1. Li₃CsBr₄ [Pm3̄m]: HSE06@PBE calculated E_gap 4.0 eV
2. silver hexafluoroantimonate [R3̄]: r²SCAN (remark: doubtful: it relaxed to a cell whose proportions differ from the given one's by over 8%) bulk elastic modulus 13 GPa
3. LiTiPtAl [F-43m]: LDA calculated Eg^dir 1.452 eV
4. 15R-SiC [R3m], +1.6% uniaxial strain along [11-20]: non-SCC DFTB (tight binding) E(ε) − E(0) 3.530 meV per atom, σ (uniaxial, tension positive) 6.523 GPa
5. YAlO3 [P3m1], -2% biaxial strain in the (0001) plane: r²SCAN lattice parameter a 3.240 Å, lattice constant c 6.617 Å, density ρ 4.524 g/cm3, nearest-neighbor distance averaged over all atoms 1.937 Å, d_min(Al–first shell) 1.757 Å, largest Al–ligand distance in the first coordination shell 1.892 Å; vs experiment: YAlO3 (orthorhombic, Pnma): density = 5.35 g/cm³ (single crystal, undoped)
6. RbSeO₄ [P1̄]: HISS mean atomic volume 20 A^3/atom
7. GaCsH₂ [Cmcm]: LDA calculated Eg^dir 0.893 eV
8. PdFeRe [P3m1]: GGA-PBEsol (remark: not the ground state; doubtful) mean atomic volume 13 A^3/atom
9. Li₄HF₃ [Pm3̄m], strained +1.5% in shear between [110] and [001]: r²SCAN lowest zone-centre optic mode frequency (negative when imaginary) 245.2 cm^-1, relative permittivity εr (electronic contribution, averaged over directions) 2.226, n∞ (orientational average) 1.492
10. rhombohedral perovskite potassium niobate, +0.8% (112̄0) biaxial strain: GGA-PBEsol mean atomic volume 13 A^3/atom; vs experiment: unstrained KNbO3 (P4mm): volume = 12.98 Å³/atom (diffraction)
11. Sn₂NiSrSi [I4mm]: GGA-PBEsol N(E) within ~0.2 eV of EF 0.308 states/eV per atom, G_VRH 39.20 GPa, VRH-averaged elastic modulus E 100.1 GPa, single-crystal elastic constant C11 119.2 GPa, single-crystal elastic constant C12 51.70 GPa, single-crystal elastic constant C13 52.19 GPa
12. Ru2Pd4NiPtGe4 [I-42m]: r²SCAN density ρ 10.71 g/cm3, nearest-neighbor distance averaged over all atoms 2.408 Å, lattice parameter a 5.383 Å, lattice constant c 12.54 Å, average distance between Ni and its 8 nearest neighbours 2.534 Å, average distance between Pt and its 8 nearest neighbours 2.595 Å